r2SCAN run on Ni5Co5Cu (Cm) finished: N(E) within ~0.4 eV of EF = 0.861 states/eV per atom, spin polarization near EF = -69.25 %, maximum spin magnetic moment on a single atom = 1.926 μB
HSE03 run on tetragonal Mn3CoFe6Ni6 (I4mm) finished: N(E) within ~0.4 eV of EF = 0.336 states/eV per atom, spin polarization near EF = -38.33 %, maximum spin magnetic moment on a single atom = 3.865 μB
r2SCAN+rVV10 run on orthorhombic Hf5TaRu6 (Immm), neutral missing hafnium atom (V_{Hf}) (site 3 of 3), 24-atom cell finished: N(E) within ~0.4 eV of EF = 0.235 states/eV per atom
MN15 run on Bi2S2Se (Immm), As substituting for Se, 20% As (remark: doubtful: the cells may differ in a second way, such as a distortion that only some of them made, so their differences needn't come from the stated change) finished: theoretical largest gap near EF = 2.481 eV, theoretical E_gap (HOMO-LUMO) = 2.481 eV
r2SCAN run on orthorhombic BiGaO3(100) surface (Pnma), 8.4 Å film finished: surface energy per unit area = 0.8 J/m^2
r2SCAN run on tetragonal FeNi4 (I4/m) finished: atomic volume = 11 Å³ per atom
r2SCAN run on orthorhombic MgNiO2 (Pmmm) finished: maximum spin magnetic moment on a single atom = 1.578 μB
HSE06 run on monoclinic Sr2Sc2O5 (C2/m), neutral missing oxygen atom (V_{O}) (3-fold site), 36-atom cell finished: theoretical largest gap near EF = 2.950 eV, theoretical E_gap (HOMO-LUMO) = 2.063 eV
SevenNet-0 (machine-learned potential) run on orthorhombic Ti2W10AlCu3 (Fmm2) finished: GH = 93.50 GPa, polycrystalline Young's modulus (Hill) = 252.2 GPa, highest phonon frequency at q = 0 for the cell used in the calculation = 342.9 cm^-1, TiW5Al2–TiW5Cu2 mixing energy (P-4m2 endmembers as reference) = -29.70 meV/atom, Hill-averaged Poisson ratio = 0.349, longitudinal wave velocity of the polycrystalline aggregate = 5.217 km/s
r2SCAN run on hexagonal Y3CuAl3Si2(10-10) surface (P-62m), 17.8 Å film finished: theoretical band gap = 0.0 eV
r2SCAN run on hexagonal YbAgGe (P-62m) finished: atomic volume = 21 Å³ per atom [measured: volume = 19.81 Å³/atom (diffraction)]
HSE06 run on monoclinic RuCo2Ni3Al6(100) surface (P2/m), 6.0 Å film finished: theoretical band gap = 0.0 eV
r2SCAN run on spinel Ni2GeO4, substitutional hydrogen impurity at the oxygen site (H_{O}), 1 in 16 finished: substitutional energy = 3.8 eV
r2SCAN run on tetragonal Zr4CrZn3 (P4/mmm) finished: C33 = 144.3 GPa, C44 = 45.76 GPa, Hill-averaged Poisson ratio = 0.339, longitudinal wave velocity of the polycrystalline aggregate = 4.971 km/s, transverse elastic wave velocity in the polycrystal = 2.456 km/s, θD^el = 312.9 K
r2SCAN+SOC run on cubic MgZrPdCu(110) surface (F-43m), 9.1 Å film (remark: doubtful: it includes the strain energy of another functional's geometry) finished: surface energy per unit area = 1.5 J/m^2
HSE06 run on Hf2Si, (10-10) film, about 12 Å thick, with Zr for the outermost Hf finished: N(E) within ~0.2 eV of EF = 0.479 states/eV per atom
r2SCAN+D3(BJ) run on monoclinic Cu2TiTe3 (P21/m), isolated sheet, 1 layer finished: electron affinity χ = 4.5 eV
HSE06 run on tetragonal FePd7 (I4/mmm), neutral missing palladium atom (V_{Pd}) (next to 2 Fe and 10 Pd), 32-atom cell, Fe-rich (remark: doubtful: it includes the strain energy of another functional's geometry) finished: E_f = 1.0 eV
SOGGA run on CoAl6Ge2 (P-62m), (10-10) surface, 11.5 Å film finished: N(E) within ~0.2 eV of EF = 0.361 states/eV per atom
HSE06 run on monoclinic ScIn2AlGaN5 (Cm) (remark: doubtful) finished: directionally averaged hole effective mass (harmonic mean) = 0.666 m0
PBEsol run on wurtzite InN, substitutional rhenium impurity at the indium site (Re_{In}), 1 in 24 (remark: doubtful: the moment doesn't fit the electron count, so bands are partly filled on this k-mesh) finished: M_tot per cell = 1.507 μB, maximum spin magnetic moment on a single atom = 0.640 μB
r2SCAN run on orthorhombic VPd5 (Cmmm) finished: atomic volume = 15 Å³ per atom
r2SCAN run on rhombohedral Mo2Cr3Fe (R-3m) finished: N(E) within ~0.4 eV of EF = 1.261 states/eV per atom
optB88-vdW run on monoclinic CsHgFCl2 (P21/m) finished: theoretical band gap = 2.6 eV
HSE06 run on Ag2BiO3 (Pnn2), Hg substituting for Ag (3-fold site), 1 in 8 (remark: doubtful: a missing or small moment may come from starting with too little spin, or none) finished: substitutional energy = 0.4 eV
HSE06 run on Ca2Pb (Pnma), (100) surface, 11.0 Å film finished: electron affinity χ = 2.3 eV
HSE06 run on tetragonal Ca2Pd4Ga3Sb (P-4m2), neutral missing calcium atom (V_{Ca}), 30-atom cell, from the pure elements (remark: doubtful: it includes the strain energy of another functional's geometry) finished: E_f = 3.2 eV
HSEsol run on CuPt-ordered GaP0.5As0.5(11-20) surface (R3m), 5.9 Å film finished: theoretical band gap = 0.9 eV [measured: bulk GaP0.5As0.5 (alloy, F-43m): band gap = 2.0 eV (300 K)]
HSE06 run on monoclinic Al4GaP3As2 (Cm) finished: theoretical band gap = 1.9 eV
HSE06 run on triclinic Cd3Zn3SSe5 (P1) finished: a = 4.140 Å, b lattice parameter = 6.783 Å, cell length c = 11.05 Å
HSE06 run on rhombohedral LiNbO2 (R3m) finished: a = 2.884 Å, cell length c = 15.87 Å, density = 5.744 g/cm^3, mean nearest-neighbour distance = 2.099 Å, minimum atomic pair distance r_min = 2.078 Å
PET-OMAD-S (machine-learned potential) run on CaAg2TeSe4 (Imma), (110) surface, 14.1 Å film finished: surface energy per unit area = 0.3 J/m^2